DFT results

Formula; Space group; Case; Method; Remark; Result; experiment
In5GaP2Sb4; Pmm2; -; HSE06; -; "calculated widest gap near the Fermi level 0.311 eV; calculated gap between filled and empty levels 0.311 eV"; -
Ca3TlN; Pm-3m, #221; neutral nitrogen vacancy, supercell size: 40 atoms; HSE06; -; density of states within about 0.4 eV of the Fermi level 0.550 states/eV per atom; -
SrMg2Rh; R3m; Zn substituting for Mg (site 1 of 2), 1 in 16; HSE06; -; density of states within about 0.4 eV of the Fermi level 0.390 states/eV per atom; -
TiTa5Pt2; P-4m2, #115; -; HSE06; -; "density of states within about 0.4 eV of the Fermi level 0.588 states/eV per atom; shear modulus (Hill average) 121.4 GPa; Young's modulus (Hill average) 310.7 GPa; elastic constant C11 469.5 GPa; elastic constant C12 120.9 GPa; elastic constant C13 119.3 GPa"; -
CoPt2Ni2Si4; P3m1, #156; (11-20)-oriented surface, d_slab = 3.9 Å; vdW-DF2; -; density of states within about 0.2 eV of the Fermi level 0.769 states/eV per atom; -
copper antimony disulfide; C2/c, #15; (110)-oriented surface, d_slab = 4.9 Å; r2SCAN; -; ionization energy 5.04 eV; CuSbS2 (Pnma): ionisation energy 4.98 eV (surface cleaned in vacuo, no thermal treatment, Sb- and S-rich surface, XPS)
In3GaAl2Sb6; P2, #3; substitutional thallium on the aluminum site, on 1 of 4 sublattice sites; DD-RSH-CAM; -; "calculated widest gap near the Fermi level 0.502 eV; calculated gap between filled and empty levels 0.502 eV"; -
W2C; Pbcn; P substituting for C, 1 in 8; LDA; doubtful: it includes the strain energy of another functional's geometry; substitution energy 2.35 eV; -
ordered Zr0.5Ti1.5V3Ir; R3m, #160; -; r2SCAN; -; formation energy -0.45 eV/atom; -
MgY2Au; -; (110) surface slab, ≈8-Å-thick layer; vdW-DF-cx; -; density of states within about 0.2 eV of the Fermi level 1.069 states/eV per atom; -
AgZnGaTe3; Cm, #8; (010)-oriented surface, d_slab = 8.7 Å; HSE12; -; electron affinity 3.37 eV; -
alpha-V2O5; Pmmn; (100) surface, 8.8 Å film; PBEsol; -; calculated band gap 1.47 eV; bulk V2O5 (orthorhombic, Pmmn): optical gap 2.2 eV (single crystal, optical absorption edge)
SrTl; Pm-3m; -; r2SCAN; -; volume 33.7 Å³/atom; volume 32.58 Å³/atom (diffraction)
L12 TaIr3; Pm-3m, #221; (311)-oriented surface, d_slab = 5.9 Å; r2SCAN; -; density of states within about 0.2 eV of the Fermi level 1.041 states/eV per atom; -
ordered Cd0.5Hg0.5Se0.25Te0.75; Pmm2, #25; neutral tellurium vacancy (site 2 of 2), 32-site supercell, all Δμ = 0 relative to the elemental phases; r²SCAN+D3(BJ); -; formation energy 2.13 eV; -
K2CdPbO4; P2/m, #10; neutral potassium vacancy (site 1 of 2), supercell size: 32 atoms; MS-B86bl; -; "calculated widest gap near the Fermi level 0.851 eV; calculated gap between filled and empty levels 0.067 eV"; -